rhombohedral KIO₃
functional: PBE
volume per atom: 19.1 A^3/atom
experiment: KIO3 (P1): volume 17.76 Å³/atom (diffraction)

Hf₉B₂C₈ (R-3m)
functional: r2SCAN
volume per atom: 12.1 A^3/atom

V₅SnC₃ (Pmn2₁)
functional: PBE
volume per atom: 11.7 A^3/atom

SrPbFeOsO₆ (P1)
functional: r2SCAN
volume per atom: 12.3 A^3/atom

KNbCl6 (Cc)
functional: r²SCAN+rVV10
volume per atom: 29.3 A^3/atom

Sm₂RhAg (Fm-3m)
functional: PBE
volume per atom: 23.3 A^3/atom

KTiBr3 (Pnma)
functional: r²SCAN+rVV10
volume per atom: 29.3 A^3/atom

LiAlSe₂ (I-42d)
functional: r²SCANh
volume per atom: 23.2 A^3/atom

RbLuMg₂Se₄ (R-3m)
functional: r²SCAN+rVV10
volume per atom: 27.7 A^3/atom

PbFe₄S₇ (P1)
functional: r2SCAN
volume per atom: 23.2 A^3/atom

Hf2ZrTe2S4 (P-3m1)
functional: r²SCAN+rVV10
volume per atom: 24.9 A^3/atom

VRe₅B₃ (C222)
functional: r2SCAN
volume per atom: 11.3 A^3/atom

Ga₄B₉N₉Se₄ (P3m1)
functional: r²SCAN+rVV10
volume per atom: 14.0 A^3/atom

ThTe (Fm-3m)
functional: r²SCAN+rVV10
volume per atom: 31.3 A^3/atom
experiment: ThTe (Pm-3m): volume 27.96 Å³/atom (diffraction)

IrSbTe (P2₁3)
functional: r2SCAN
volume per atom: 22.3 A^3/atom

CsBeIrF₆ (P2₁/m)
functional: r2SCAN
volume per atom: 16.6 A^3/atom

Rb₂InBr₅ (Cmcm)
functional: r²SCAN+rVV10
volume per atom: 37.0 A^3/atom

LiLaTa₂O₇ (I-4m2)
functional: r2SCAN
volume per atom: 13.5 A^3/atom

LiZrAsS (P3m1)
functional: HSE06
volume per atom: 21.1 A^3/atom

Cs₂RhO₂ (Immm)
functional: r2SCAN
volume per atom: 20.5 A^3/atom

KOCN (R3m)
functional: r2SCAN
volume per atom: 19.8 A^3/atom

LiHgInPb (Pmm2)
functional: r2SCAN
volume per atom: 24.6 A^3/atom

Li3YP2 (P-3m1)
functional: r2SCAN
volume per atom: 16.1 A^3/atom

AgAsS₂ (Cc)
functional: r2SCAN
volume per atom: 21.3 A^3/atom
experiment: AgAsS2 (R-3): volume 21.44 Å³/atom (diffraction)

Lu₂B₃C₃ (Pmc2₁), without spin polarization
functional: r2SCAN
volume per atom: 9.8 A^3/atom

Cs₂Si₂S₅ (R3)
functional: r²SCAN+rVV10
volume per atom: 31.6 A^3/atom

Li₃LuBi₂ (P-3m1)
functional: r2SCAN
volume per atom: 22.1 A^3/atom

YIr₂PtGa₂ (Cmmm)
functional: r2SCAN
volume per atom: 17.2 A^3/atom

Cl₄O₃ (P-1)
functional: r2SCAN
volume per atom: 22.5 A^3/atom

Cs2NaVS4 (Fddd)
functional: PBE
volume per atom: 35.5 A^3/atom

Li₂ReO₃ (C2/m)
functional: r2SCAN
volume per atom: 8.6 A^3/atom
experiment: Li2ReO3 (R3c): volume 8.79 Å³/atom (diffraction)

Ba₂YCo₃O₈ (P4/mmm)
functional: r2SCAN
volume per atom: 12.5 A^3/atom